* VTaWC$_{3}$ (P3m1): SevenNet-l3i5 (machine-learned potential) volume 10.3 Å³/atom
* AuCuSnBi (P3m1), +1% biaxial strain parallel to (11$\bar{2}$0): r²SCAN volume 22.4 Å³/atom
* NbW$_{2}$CN$_{2}$ (Cm), +1.5% biaxial strain parallel to (001): PET-MAD-S 1.6 (machine-learned potential) volume 10.7 Å³/atom
* CuLi2F3 (I4/mmm): PET-MAD-S 1.6 (machine-learned potential) (remark: doubtful: it relaxed to a cell whose proportions differ from the given one's by over 8%) volume 9.6 Å³/atom
* Sc$_{4}$GaN$_{5}$ (I4/m): MACE-MPA-0 (machine-learned potential) volume 11.1 Å³/atom
* Nb$_{3}$AlC$_{2}$ (P6$_{3}$/mmc): PBE volume 13.5 Å³/atom
* LaScAl$_{2}$O$_{6}$ (R32): SevenNet-l3i5 (machine-learned potential) volume 10.5 Å³/atom
* L12 ScIr$_{3}$ (Pm$\bar{3}$m): vdW-DF-C09 volume 14.8 Å³/atom
* cubic double perovskite MgSr$_{2}$TeO$_{6}$: SevenNet-l3i5 (machine-learned potential) volume 12.9 Å³/atom
* LaYO$_{3}$ (P3m1): RPBE volume 15.7 Å³/atom
* TiSiC$_{2}$ (P6$_{3}$mc): SevenNet-l3i5 (machine-learned potential) volume 11.9 Å³/atom
* ideal β-cristobalite GeO$_{2}$: PBEsol volume 20.9 Å³/atom; vs experiment: GeO2 (P42/mnm): volume = 9.22 Å³/atom (diffraction)
* HfZrV$_{2}$Si$_{4}$ (Pmm2): r²SCAN volume 15.6 Å³/atom
* WTi$_{4}$C$_{5}$ (R$\bar{3}$m), +2% biaxial strain parallel to (10$\bar{1}$0): PBE volume 10.5 Å³/atom
* RuO$_{4}$ (C2/c), at p = 6 GPa: r²SCAN+D3(BJ) volume 12.1 Å³/atom
* B1 CdO: PBE volume 13.7 Å³/atom; vs experiment: volume = 12.94 Å³/atom (diffraction)
* 15R-SiC (R3m), +0.5% biaxial strain in the (0001) plane: PBEsol volume 10.4 Å³/atom; vs experiment: unstrained SiC (P3m1): volume = 10.33 Å³/atom (diffraction)
* Mo4S5Se3 (P3m1), +2.4% biaxial strain in the (0001) plane: PBE+D3(BJ) volume 18.9 Å³/atom
* LaGa2 (P6/mmm): PBEsol volume 23.3 Å³/atom; vs experiment: volume = 23.79 Å³/atom (diffraction)
* Bi-IV: PBE volume 32.4 Å³/atom; vs experiment: Bi (R-3m): volume = 35.39 Å³/atom (diffraction)
* MoReSe4 (P-6m2): PBE+D3(BJ) volume 19.3 Å³/atom
* wurtzite GaN (P63mc), -0.5% uniaxial strain along [11-20]: GFN1-xTB (tight binding) volume 12.9 Å³/atom; vs experiment: unstrained GaN (P63mc): volume = 11.52 Å³/atom (diffraction)
* HfTi$_{3}$O$_{8}$ (Cm): SevenNet-l3i5 (machine-learned potential) volume 12.4 Å³/atom
* Mg$_{2}$Sn$_{3}$O$_{5}$ (Imm2): SevenNet-0 (machine-learned potential) volume 17.4 Å³/atom
* delta-TiH2 (Fm-3m), +1.2% uniaxial strain along [111]: LDA volume 6.8 Å³/atom; vs experiment: unstrained TiH2 (Fm-3m): volume = 7.25 Å³/atom (diffraction)
* Hf$_{2}$WTiO$_{8}$ (Pm): PBEsol volume 11.6 Å³/atom
* tetragonal GeBiSbTe₄ (I4̄m2): PBE volume 33.2 Å³/atom
* MgFe$_{2}$O$_{4}$ (Cmcm): SevenNet-l3i5 (machine-learned potential) volume 10.1 Å³/atom; vs experiment: MgFe2O4 (P4122): volume = 9.98 Å³/atom (diffraction)
* Ni$_{6}$SbTe$_{2}$ (I4mm), +2% biaxial strain parallel to (110): PET-MAD-S 1.6 (machine-learned potential) volume 15.5 Å³/atom
* SnZn$_{4}$S$_{3}$Se$_{2}$ (R3m): PBEsol volume 22.7 Å³/atom
* CoNiCuAl$_{3}$ (Amm2): r²SCAN volume 11.9 Å³/atom
* W$_{3}$Ti (R$\bar{3}$m): MACE-MPA-0 (machine-learned potential) volume 16.0 Å³/atom